Simulation summary

tetragonal Ge1 Ni1 O1 S1 (P4/nmm) was studied in rev-vdW-DF2, where its volume equals 17 Å³ per atom.

Experimentally, unstrained Ti (P63/mmc) has a density of 4.5 g/cm³ (298 K). Ti (R-3m) (+1.6% uniaxial strain along [1-100]) was studied in r2SCAN, where its lattice constant c equals 21.00 Å, its density equals 4.552 g/cm³, its mean distance to the nearest neighbour equals 2.860 Å, its shortest distance from Ti to its first shell of neighbours equals 2.860 Å, its longest distance from Ti to its first shell of neighbours equals 2.957 Å and its mean transverse strain equals -0.519 %.

When C20H20S2 (P-1) at ambient pressure is measured, the volume is 10.03 Å³/atom (300 K, diffraction). triclinic C20H20S2 (P-1) (at 2 GPa) was studied in rVV10, where its volume equals 8 Å³ per atom.

Within LDA, monoclinic Al2 Cu3 Ga1 Se6 (C2) (on the lattice of Cu3Al2InSe6) is found to have a theoretical band gap of 0.3 eV.

hexagonal O2 Sc3 Sn1 (P6_3/mmc) was studied in LDA, where its density of states within about 0.4 eV of the Fermi level equals 0.485 states/eV per atom.

Within r2SCAN, tetragonal Cu1 In5 (P4/mmm) (-4.5% biaxial strain in the (100) plane) (remark: doubtful) is found to have an energy relative to the unstrained cell of 16.35 meV/atom.

Within PBEsol, rhombohedral F6 I1 Rb1 (R-3m) is found to have a formation energy of -2.0 eV per atom.

rhombohedral C2 Ga1 Nb4 (R-3m) was studied in PBEsol+DMFT, where its largest lasting moment of a d shell in the paramagnet equals 0.087 μB, its largest instantaneous moment of a d shell equals 1.698 μB and its mass enhancement of the quasiparticles equals 1.086.

tetragonal Ba1 Hg1 K1 Sb1 (P4/nmm) was studied in LDA, where its theoretical band gap equals 0.7 eV.

trigonal C5 Si2 Ti1 W2 (P3m1) was studied in HSE06 (remark: doubtful: it includes the strain energy of another functional's geometry), where its formation energy equals 0.2 eV per atom.

Within r²SCAN+D3(BJ), rhombohedral Sb3 Se8 V1 (R-3m) is found to have a volume of 26 Å³ per atom.

Within LDA, cubic In1 Pd3 (Pm-3m) is found to have a density of states within about 0.2 eV of the Fermi level of 0.773 states/eV per atom and a mean Fermi velocity of 3.673 10⁵ m/s.

Experiment gives Cu3SbS4 (I-42m) a volume of 19.55 Å³/atom (diffraction). famatinite (Cu3SbS4) was studied in PBEsol, where its volume equals 19 Å³ per atom.

Within LDA, cubic In1 Ir2 Sc1 (Fm-3m) is found to have a density of states within about 0.2 eV of the Fermi level of 0.176 states/eV per atom and a mean Fermi velocity of 4.488 10⁵ m/s.

tetragonal Al3 Co4 Ti1 (I4/mmm) was studied in PBEsol, where its density equals 6.534 g/cm³, its mean distance to the nearest neighbour equals 2.459 Å, its lattice constant a equals 4.027 Å, its lattice constant c equals 11.43 Å and its mean distance from the Ti site to its 8 nearest neighbours equals 2.475 Å.

Within PBEsol, orthorhombic Cu2 Rh1 (Cmcm) (on the lattice of NiCu2) is found to have a density of states within about 0.2 eV of the Fermi level of 0.972 states/eV per atom, a shear modulus (Hill average) of 88.27 GPa, a Young's modulus (Hill average) of 243.6 GPa, a Poisson's ratio (Hill average) of 0.380, a longitudinal speed of sound in a polycrystal of 6.259 km/s and a transverse speed of sound in a polycrystal of 2.756 km/s.

Within optB88-vdW, hexagonal Ca5 Ir3 S12 (P-62m) is found to have a density of states within about 0.4 eV of the Fermi level of 0.674 states/eV per atom.

Within r2SCAN, orthorhombic Co1 Ni3 Ru4 (Imm2) (at 5 GPa) is found to have a net magnetic moment of 0.2 μB per atom.

trigonal C1 Gd2 N2 O2 (P-3m1) (+1.5% biaxial strain in the (0001) plane) was studied in PBEsol+U, where its largest spin moment on one atom equals 6.850 μB.

Within PET-OMat-S (machine-learned potential), orthorhombic ordered Nb2MoSi1.5Ge0.5 (Immm) is found to have a transverse speed of sound in a polycrystal of 3.713 km/s and an elastic Debye temperature of 490.4 K.

Within r2SCAN, Ni13Co2 (C2/m) (on the lattice of Fe13Co2) is found to have a density of states within about 0.4 eV of the Fermi level of 1.349 states/eV per atom, a spin polarisation near the Fermi level of -75.33 % and a largest spin moment on one atom of 2.156 μB.

Within r2SCAN, tetragonal Ba1 Fe4 Gd1 O7 (I-4) is found to have a density of states within about 0.4 eV of the Fermi level of 0.378 states/eV per atom, a spin polarisation near the Fermi level of -100 % and a largest spin moment on one atom of 6.784 μB.

Zr3VS3Se5 (P3m1) was studied in PBEsol+DMFT, where its theoretical band gap equals 0.0 eV.

MgAlNO (Pmc21) was studied in HSE06, where its density equals 3.048 g/cm³, its mean distance to the nearest neighbour equals 1.881 Å, its lattice constant a equals 3.185 Å, its lattice constant b equals 5.647 Å, its lattice constant c equals 4.925 Å and its mean distance from the Mg site to its 4 nearest neighbours equals 2.044 Å.